DFT results

A 2D slab of ordered GeS$_{0.5}$Se$_{0.5}$ was studied in DFT (LDA), where its lattice parameter a equals 3.824 Å, its lattice parameter b equals 7.902 Å, its avg. NN distance r$_{NN}$ equals 2.427 Å and its height difference Δz between the highest and lowest atoms equals 2.674 Å.
Within DFT-PBEsol, Nb$_{4}$MnS$_{8}$ in #194 (remark: not the ground state) is found to have a lattice parameter a of 6.600 Å, a c-axis lattice parameter of 11.79 Å, a ρ of 5.102 g cm⁻³ and an avg. NN distance r$_{NN}$ of 2.404 Å. In the lab, Nb4MnS8 (P63/mmc) shows a = 6.671, c = 12.493 Å (2H-NbS2 intercalate with 2a x 2a Mn superstructure, single crystal, X-ray diffraction). In the lab, Mn0.25NbS2 (alloy, hexagonal, P63/mmc) shows a density of 4.65 g/cm³.
InGa$_{2}$P$_{2}$As in #44 was studied in DFT-PBE, where its lattice parameter a equals 4.034 Å, its lattice parameter b equals 4.051 Å, its c-axis lattice parameter equals 17.30 Å, its ρ equals 4.594 g cm⁻³ and its avg. NN distance r$_{NN}$ equals 2.450 Å.
ordered Mg$_{0.5}$Hg$_{0.5}$S in #115 ((001) biaxial strain, ε = -3.6%) was studied in DFT-PBEsol, where its lattice parameter a equals 3.965 Å, its c-axis lattice parameter equals 5.964 Å, its ρ equals 5.119 g cm⁻³, its avg. NN distance r$_{NN}$ equals 2.456 Å, its shortest Mg nearest-neighbour distance equals 2.431 Å and its longest Mg bond length in the first coordination shell equals 2.431 Å.
Within rev-vdW-DF2, copper gallium oxide (CuGaO$_{2}$) in #36 ((001) biaxial strain, ε = +1.5%) is found to have a lattice parameter a of 3.249 Å, a lattice parameter b of 5.946 Å, a c-axis lattice parameter of 9.805 Å, a ρ of 5.795 g cm⁻³, an avg. NN distance r$_{NN}$ of 1.894 Å and a shortest Ga nearest-neighbour distance of 1.841 Å. Measurements on unstrained CuGaO2 (R-3m) find a density of 6.034 g/cm³ (X-ray).
SrPbSn2O6 in I-42m was studied in DFT-PBE, where its lattice parameter a equals 5.756 Å, its c-axis lattice parameter equals 8.379 Å, its ρ equals 7.517 g cm⁻³, its avg. NN distance r$_{NN}$ equals 2.195 Å, its shortest Sn nearest-neighbour distance equals 2.084 Å and its longest Sn bond length in the first coordination shell equals 2.095 Å.
Within DFT-PBEsol, MoVN$_{2}$ in #123 is found to have a lattice parameter a of 2.969 Å, a c-axis lattice parameter of 4.196 Å, a ρ of 7.851 g cm⁻³, an avg. NN distance r$_{NN}$ of 2.098 Å, a shortest V nearest-neighbour distance of 2.098 Å and a longest V bond length in the first coordination shell of 2.099 Å.
WMo$_{2}$ in #69 was studied in DFT-PBEsol, where its lattice parameter a equals 3.139 Å, its lattice parameter b equals 4.439 Å, its c-axis lattice parameter equals 13.34 Å, its ρ equals 13.43 g cm⁻³ and its avg. NN distance r$_{NN}$ equals 2.715 Å.
Within DFT-PBE, Pt3PdGeSi3 in Pm is found to have a lattice parameter a of 5.680 Å, a lattice parameter b of 3.639 Å, a c-axis lattice parameter of 6.069 Å, a ρ of 11.23 g cm⁻³, an avg. NN distance r$_{NN}$ of 2.455 Å and a β angle of the conventional unit cell of 90.17 degrees.
Mn3Fe3Sn2 in P-6m2 (+3% biaxial strain in the (0001) plane) was studied in DFT-PBE, where its lattice parameter a equals 5.642 Å.
LiVTaO$_{4}$ in #95 was studied in PBE+U, where its lattice parameter a equals 6.155 Å and its c-axis lattice parameter equals 8.727 Å.
Within DFT-PBEsol, IrPtNi$_{2}$Si$_{4}$ in #6 ((100) biaxial strain, ε = -2.4%) is found to have a lattice parameter a of 5.363 Å, a lattice parameter b of 3.366 Å, a c-axis lattice parameter of 5.740 Å, a ρ of 9.888 g cm⁻³, an avg. NN distance r$_{NN}$ of 2.315 Å and a shortest Ni nearest-neighbour distance of 2.263 Å.
anatase (titanium dioxide) (external pressure of 6 GPa) was studied in DFT-PBEsol, where its lattice parameter a equals 3.758 Å, its c-axis lattice parameter equals 9.335 Å, its ρ equals 4.024 g cm⁻³, its avg. NN distance r$_{NN}$ equals 1.915 Å, its shortest Ti nearest-neighbour distance equals 1.915 Å and its longest Ti bond length in the first coordination shell equals 1.966 Å. As measured, TiO2 (anatase, I41/amd) at ambient pressure has a = 3.782, c = 9.502 Å and a density of 3.9 g/cm³ (theoretical density).
Within DFT-PBEsol, Ag$_{2}$YTe$_{2}$F in #65 is found to have a lattice parameter a of 7.830 Å, a lattice parameter b of 9.102 Å, a c-axis lattice parameter of 4.221 Å, a ρ of 6.390 g cm⁻³ and an avg. NN distance r$_{NN}$ of 2.688 Å.
Within DFT-PBE, HfZr3O8 in I-42m (-1.6% biaxial strain in the (110) plane) is found to have a lattice parameter a of 5.105 Å, a c-axis lattice parameter of 10.37 Å, a ρ of 7.137 g cm⁻³, an avg. NN distance r$_{NN}$ of 2.072 Å, a shortest Hf nearest-neighbour distance of 2.054 Å and a longest Hf bond length in the first coordination shell of 2.078 Å.
K$_{2}$PbSnBr$_{6}$ in #123 was studied in DFT-PBE, where its lattice parameter a equals 5.924 Å, its c-axis lattice parameter equals 11.84 Å, its ρ equals 3.530 g cm⁻³, its avg. NN distance r$_{NN}$ equals 3.181 Å, its shortest Sn nearest-neighbour distance equals 2.918 Å and its longest Sn bond length in the first coordination shell equals 2.962 Å.
G-phase Ti$_{6}$Ni$_{7}$Al$_{16}$ was studied in DFT-PBE, where its lattice parameter a equals 11.81 Å.
Within DFT-r2SCAN, ordered Hf$_{0.5}$Ti$_{0.5}$O$_{2}$ in #115 (external pressure of 9 GPa) is found to have a lattice parameter a of 3.441 Å, a c-axis lattice parameter of 5.044 Å, a ρ of 8.071 g cm⁻³, an avg. NN distance r$_{NN}$ of 1.970 Å, a shortest Hf nearest-neighbour distance of 1.993 Å and a longest Hf bond length in the first coordination shell of 1.993 Å. In experiments on Hf0.5Ti0.5O2 (Pbcn) at ambient pressure, the density is 7.21 g/cm³.
Within DFT-PBEsol, Cu2ZnSnS4 in I-4 is found to have a lattice parameter a of 5.382 Å, a c-axis lattice parameter of 10.77 Å, a ρ of 4.678 g cm⁻³, an avg. NN distance r$_{NN}$ of 2.306 Å and a minimum distance from Sn to any other atom of 2.442 Å. When it is measured, a = 5.436 Å (tetragonal) and the density is 4.547 g/cm³ (kesterite, powder, X-ray density, X-ray diffraction).
Pb2ZrTiO6 in P4mm was studied in DFT-PBE, where its lattice parameter a equals 4.002 Å, its c-axis lattice parameter equals 8.910 Å, its ρ equals 7.557 g cm⁻³ and its avg. NN distance r$_{NN}$ equals 2.068 Å.
Within DFT-PBEsol, perovskite-type RbNbO3 in Amm2 (+2% biaxial strain in the (001) plane) is found to have a lattice parameter a of 4.064 Å, a lattice parameter b of 5.910 Å, a c-axis lattice parameter of 5.765 Å, a ρ of 5.429 g cm⁻³, an avg. NN distance r$_{NN}$ of 2.084 Å and a shortest Nb nearest-neighbour distance of 1.865 Å. As measured, RbNbO3 (orthorhombic perovskite, Amm2) has a = 3.994, b = 5.822, c = 5.865 Å (single crystal, 293 K, single-crystal XRD, on the paper's own axes).
Within DFT-r2SCAN, Ti$_{3}$MoSi$_{3}$Ge in #6 (under uniaxial strain of -2% in the [100] direction) is found to have a lattice parameter a of 4.372 Å, a lattice parameter b of 3.546 Å, a c-axis lattice parameter of 7.544 Å, a ρ of 5.628 g cm⁻³, an avg. NN distance r$_{NN}$ of 2.574 Å and a shortest Ge nearest-neighbour distance of 2.624 Å.
Within DFT-PBEsol, NaLiAsPN$_{4}$ in #82 is found to have a lattice parameter a of 4.947 Å, a c-axis lattice parameter of 7.143 Å, a ρ of 3.645 g cm⁻³, an avg. NN distance r$_{NN}$ of 1.821 Å, a shortest N nearest-neighbour distance of 1.649 Å and a longest N bond length in the first coordination shell of 1.810 Å.
Within DFT-PBEsol, Sr$_{2}$RuNbO$_{6}$ in #123 (under uniaxial strain of +1% in the [001] direction) is found to have a lattice parameter a of 5.583 Å, a c-axis lattice parameter of 4.011 Å, a ρ of 6.180 g cm⁻³, an avg. NN distance r$_{NN}$ of 2.134 Å, a shortest Ru nearest-neighbour distance of 1.998 Å and a longest Ru bond length in the first coordination shell of 2.005 Å.
Within DFT-PBEsol, zinc sulfide (ZnS) in #186 ((0001) biaxial strain, ε = -2%) is found to have a lattice parameter a of 3.713 Å, a c-axis lattice parameter of 50.18 Å, a ρ of 4.321 g cm⁻³, an avg. NN distance r$_{NN}$ of 2.297 Å, a shortest S nearest-neighbour distance of 2.297 Å and a longest S bond length in the first coordination shell of 2.315 Å. As measured, unstrained ZnS (16-layer polytype, P63mc) has a = 3.82, c = 50.08 Å (diffraction). As measured, unstrained ZnS (phase not stated) has a density of 4 g/cm³ (powder, typical pigment grade).
Within DFT-PBEsol, PbSrTi$_{2}$O$_{6}$ in #99 is found to have a lattice parameter a of 3.899 Å, a c-axis lattice parameter of 7.906 Å, a ρ of 6.724 g cm⁻³, an avg. NN distance r$_{NN}$ of 2.056 Å, a shortest O nearest-neighbour distance of 1.840 Å and a longest O bond length in the first coordination shell of 2.106 Å.
Within DFT-PBEsol, TiNbN$_{2}$ in #187 is found to have a lattice parameter a of 2.937 Å, a c-axis lattice parameter of 5.297 Å, a ρ of 7.083 g cm⁻³ and an avg. NN distance r$_{NN}$ of 2.144 Å.
MgSc2O4 in I4/mmm was studied in DFT-PBEsol, where its lattice parameter a equals 3.730 Å, its c-axis lattice parameter equals 10.81 Å, its ρ equals 3.935 g cm⁻³ and its avg. NN distance r$_{NN}$ equals 1.883 Å.
Within DFT-PBEsol, Pb2ZrSnO6 in P4mm is found to have a lattice parameter a of 5.795 Å, a c-axis lattice parameter of 4.187 Å, a ρ of 8.505 g cm⁻³, an avg. NN distance r$_{NN}$ of 2.138 Å, a shortest Zr nearest-neighbour distance of 1.984 Å and a longest Zr bond length in the first coordination shell of 2.203 Å.
fluorite-type cobalt disilicide in #225 was studied in DFT-PBE, where its lattice parameter a equals 5.357 Å, its ρ equals 4.972 g cm⁻³ and its avg. NN distance r$_{NN}$ equals 2.320 Å. As measured, it has a = 5.35 Å (C1) and a density of 5 g/cm³ (cubic).
Ca$_{2}$FeNi$_{3}$O$_{8}$ in #7 was studied in PBE+U, where its lattice parameter a equals 5.724 Å, its lattice parameter b equals 5.237 Å, its c-axis lattice parameter equals 12.35 Å and its β angle of the conventional unit cell equals 116.6 degrees.
Y2In2AlN5 in R-3m (+2% biaxial strain in the (0001) plane) was studied in DFT-PBEsol, where its lattice parameter a equals 3.368 Å, its c-axis lattice parameter equals 38.95 Å, its ρ equals 6.567 g cm⁻³, its avg. NN distance r$_{NN}$ equals 2.322 Å, its shortest N nearest-neighbour distance equals 2.236 Å and its longest N bond length in the first coordination shell equals 2.386 Å.